We ran SevenNet-0 (machine-learned potential) on open-framework Si (Si24) (-0.5% biaxial strain in the (010) plane) and found that its average volume per atom is 21.9 Å^3/atom. In experiments on unstrained Si (Fd-3m), the volume is 20.02 Å³/atom (300 K, diffraction).
We ran HSE06 on Y₂TiInN [P4/mmm, #123] (on the lattice of Y2HfInN) and found that its calculated band gap is 0.00 eV.
When L12 PtPd₃ [Pm3̄m, #221] (-2% biaxial strain in the (001) plane) is calculated with optB86b-vdW (remark: doubtful), the average band velocity magnitude at E_F is 2.571 10⁵ m/s.
We ran LDA on YTeCl [P4/nmm, #129] and found that its CBM effective mass is 0.40 m₀.
When KIF₂ [P6₃/mmc, #194] is calculated with PET-MAD-S 1.6 (machine-learned potential), the frequency of the lowest Γ-point optical mode (negative values denote imaginary frequencies) is -35.22 cm⁻¹.
When As₂S₅ [Fdd2, #43] is calculated with PBEsol (remark: without LO-TO splitting), the ω_max(Γ) is 499 cm⁻¹.
When HfZrTaNb₅S₁₂ [P1, #1] is calculated with PET-MAD-S 1.6 (machine-learned potential), the Debye characteristic temperature from elastic data is 351.4 K.
When CuCNS [P6₃mc, #186] (-1% biaxial strain in the (10-10) plane) is calculated with r2SCAN, the static k value is 5.3.
When Ti₃Fe [Immm, #71] is calculated with AM05 (remark: doubtful: it includes the strain energy of another functional's geometry), the formation energy from the elements is -0.20 eV atom⁻¹.
We ran HSE06 on BaCaAg₂Te₂F₂ [P4mm, #99] (on the lattice of BaSrAg2Te2F2) and found that its calculated lowest direct bandgap is 2.067 eV.
When LuRhF₆ [R3̄, #148] is calculated with PBEsol (remark: doubtful: two programs disagree under PBEsol), the frequency of the lowest Γ-point optical mode (negative values denote imaginary frequencies) is 97.15 cm⁻¹ and the signed birefringence (n_ε − n_ω) is 0.038.
When BaLaNi₂Sb₂ [P3̄m1, #164] is calculated with AM05, the formation energy from the elements is -0.68 eV atom⁻¹.
We ran r2SCAN+SOC on NbWCN [I41md] and found that its DOS within ~0.2 eV of E_F is 0.475 states/eV per atom.
We ran vdW-DF-C09 on Na₆Al₂As₃P [Cm, #8] and found that its formation energy referenced to the Ibam phases of Na₃AlAs₂ and Na₃AlP₂ is 0.778 meV atom⁻¹.
When HfTi3Ta4Ge4 [I4mm] is calculated with LDA, the DOS within ~0.4 eV of E_F is 0.579 states/eV per atom.
We ran rev-vdW-DF2 on MgMoN2 [P63/mmc] (+1.5% biaxial strain in the (10-10) plane) and found that its calculated band gap is 0.82 eV.
We ran LDA on Na₂CsNbO₄ [I4̄2m, #121] and found that its average volume per atom is 16.8 Å^3/atom.
When Ta₄BN [I4̄m2, #119] is calculated with AM05, the DOS within ~0.2 eV of E_F is 0.686 states/eV per atom.
We ran OFR2 on Zr₂VC₂N [P3̄m1, #164] and found that its DOS within ~0.2 eV of E_F is 0.230 states/eV per atom.
We ran r2SCAN on MgRhCuGa [F-43m] and found that its formation energy from the elements is -0.40 eV atom⁻¹.
When Pd₂Pt₃Ag₄ [Fmm2, #42] is calculated with SG4, the average volume per atom is 15.5 Å^3/atom.
We ran WC on Ga [Cmcm] (at 12 GPa) (remark: doubtful) and found that its average band velocity magnitude at E_F is 15.55 10⁵ m/s.
When Na₂TlPS₄ [I4̄2m, #121] is calculated with SG4, the average volume per atom is 24.3 Å^3/atom.
When LiAgGa2S4 [I-42m] is calculated with PBEsol (remark: without LO-TO splitting), the ω_max(Γ) is 407 cm⁻¹.
We ran PET-OMat-S (machine-learned potential) on Ti₃VC₃N [R3m, #160] and found that its c44 is 188.3 GPa, its Poisson's ratio (Voigt–Reuss–Hill average) is 0.226, its longitudinal acoustic velocity (polycrystalline average) is 9.706 km/s, its polycrystalline shear wave velocity is 5.778 km/s and its Debye characteristic temperature from elastic data is 891.8 K.
We ran DD-PBE0 on CsKAuP [P2₁/m, #11] and found that its calculated band gap is 1.68 eV.
We ran PBEsol on SrAs2O6 [P-31m] and found that its average volume per atom is 12.6 Å^3/atom.
We ran PBEsol on In₄AuSb₅ [Imm2, #44] (on the lattice of In4GaSb5) and found that its calculated band gap is 0.00 eV.
When BaMgHg₂Al₂ [P3̄m1, #164] is calculated with PBEsol, the DOS within ~0.2 eV of E_F is 0.433 states/eV per atom, the G_VRH is 23.57 GPa, the Young's modulus (Voigt–Reuss–Hill average) is 61.32 GPa, the c11 is 105.7 GPa, the c12 is 43.47 GPa and the c13 is 25.41 GPa.
When BaMgCu2 [C2/m] is calculated with HSEsol, the DOS within ~0.4 eV of E_F is 0.443 states/eV per atom.
When Be₂V [P6₃/mmc, #194] (on the lattice of Be2Mo) is calculated with optPBE-vdW, the DOS within ~0.4 eV of E_F is 0.901 states/eV per atom.
When trigonal Se [P3121] (-0.75% uniaxial strain along [1-100]) is calculated with HSE06+D3, the calculated band gap is 2.09 eV. When unstrained Se (P3121) is measured, the band gap is 1.8 eV (0 K).